DFT results

DFT-r2SCAN run on Sc2MoAl3 (R-3m) finished: formation enthalpy = -0.47 eV atom⁻¹
DFT-PBEsol run on scheelite scandium orthovanadate, biaxially strained by -1.5% in the (001) plane (remark: without LO-TO splitting) finished: highest phonon wavenumber at q = 0 (without LO–TO splitting) = 839 cm-1; vs experiment: unstrained ScVO4 (I41/a): highest zone-centre phonon = 826.1 cm⁻¹ (powder, Raman)
DFT-HSE06 run on ClHRb2 (P4/mmm) finished: calculated energy gap = 4.32 eV
DFT-HSE06 run on Hf2N4NbZr (P-6m2) finished: calculated energy gap = 0.00 eV
BEEF-vdW run on Ni3YZn2 (P6/mmm), with the lattice vectors of YNi3Cu2 finished: net magnetic moment μ = 0.00 μ_B/atom
DFT-PBEsol run on cadmium(II) sulfide (R3m) finished: volume = 24.7 A^3/atom; vs experiment: CdS (F-43m): volume = 24.81 Å³/atom (diffraction)
SG4 run on rock-salt hafnium mononitride (Fm-3m), applied [110]–[001] shear of +5.4% finished: lowest q = 0 optical phonon frequency ν_opt (minus sign if imaginary) = 509.4 cm-1
DFT-PBEsol run on Al2Mn3Sn (P-3m1) finished: calculated energy gap = 0.00 eV